At the SCAN level, NaGaS₂ (I-42d) shows a directional harmonic mean hole mass ⟨1/mh*⟩⁻¹ of 0.677 m_0.
According to v2-sregTM, GeSbTe3 (R-3) has a computed energy gap of 0.15 eV.
According to PET-OMat-S (machine-learned potential), Si₂CN₄ (Aea2) (-4.5% biaxial (010) strain at constant perpendicular cell length) has a strain energy of 33.66 meV atom⁻¹ and a ⟨σ∥⟩ (tension positive) of -8.821 GPa.
At the rev-vdW-DF2 level, WSnPtS₆ (P3m1) (in the VSnPtS₆ lattice) shows an electronic DOS in a window of about ±0.2 eV centered on the Fermi energy of 0.194 states/eV per atom.
According to DFT-PBEsol, SmSF (R-3m) has a computed energy gap of 0.00 eV. Experimentally, SmSF (P4/nmm) has a band gap of 2.53 eV (optical absorption edge).
At the DFT-HSE06 level, zinc fluorotitanate (Fm-3m) shows a V/N of 14.8 Å3/atom.
At the DFT-r2SCAN level, CaCdCu₄O₆ (Pmm2) shows a lattice parameter a of 4.032 Å, a lattice parameter b of 10.11 Å, a c-axis length of 3.540 Å, a mass density of 5.786 g/cm^3 and a mean nearest-neighbour distance of 1.940 Å.
According to HSE06+D3(BJ), SnZr2S3Se3 (R3) has a strong-absorption edge at α = 10 × 10⁴ cm⁻¹ of 1.801 eV, a R(589 nm) of 35.55 %, an index of refraction n for 589 nm light of 3.440, a k at 589 nm of 1.279, an index of refraction n for 193 nm light of 2.563 and a k at 193 nm of 2.029.
At the DFT-r2SCAN level, GaSnBi₂ (Fm-3m) (remark: doubtful) shows a mean Fermi velocity ⟨vF⟩ of 10.04 10⁵ m/s.
At the MS1 level, Cu₂SrSnSe₄ (I-42m) (under an applied pressure of 4 GPa) shows a computed energy gap of 0.00 eV.
According to DFT-HSE06, SrPd₂Si₂ (P4/nmm) (+1.12% [001]/[110] shear strain) has an electronic DOS in a window of about ±0.2 eV centered on the Fermi energy of 0.365 states/eV per atom.
At the DFT-r2SCAN level, C₄H₇I₂NTe₂ (Cc) (under uniaxial strain of +3.6% in the [001] direction) shows a directional harmonic mean hole mass ⟨1/mh*⟩⁻¹ of 2.949 m_0, a strain energy of 0.678 meV atom⁻¹ and an applied uniaxial stress (σ > 0 for tension) of 0.323 GPa.